First-principles data

S (No. 67), at 0.5 GPa
functional: PET-OMat-S+D3(BJ) (machine-learned potential)
remark: doubtful: it relaxed to a cell whose proportions differ from the given one's by over 8%
mean atomic volume: 22 Å³ per atom
experiment: S (Fddd) at ambient pressure: volume = 25.76 Å³/atom (298 K, diffraction)

InFrS2 (No. 15)
functional: r2SCAN+D3(BJ)
mean atomic volume: 35 Å³ per atom

ZnMgLi2Cs2S4 (No. 21)
functional: r2SCAN
ΔEf: -1.5 eV atom⁻¹

Zn4CdS5 (No. 160)
functional: Stillinger-Weber (force field)
bulk modulus K: 79 GPa

AlPt2Ge (No. 26)
functional: r2SCAN
bulk modulus K: 164 GPa

GaCo3Sc2 (No. 166), at 5 GPa
functional: HSE06
computed energy band gap: 0.0 eV

SnPd7 (No. 225)
functional: HSE06
lowest q = 0 optical phonon frequency ν_opt (minus sign if imaginary): 66.01 cm⁻¹

InNbTa2 (No. 123)
functional: vdW-DF-cx
density of states within about 0.2 eV of the Fermi energy: 0.578 states/eV per atom

SnSiO4 (No. 113)
functional: DD-PBE0
computed energy band gap: 5.0 eV

K2Sb2SSe3 (P1)
functional: HSE06
mean atomic volume: 33 Å³ per atom

ZnAuLaSb2 (No. 156)
functional: PET-OMat-S (machine-learned potential)
ΔEf: -0.6 eV atom⁻¹

CuAuCs4As2 (No. 12)
functional: r2SCAN+rVV10
computed direct band gap: 1.204 eV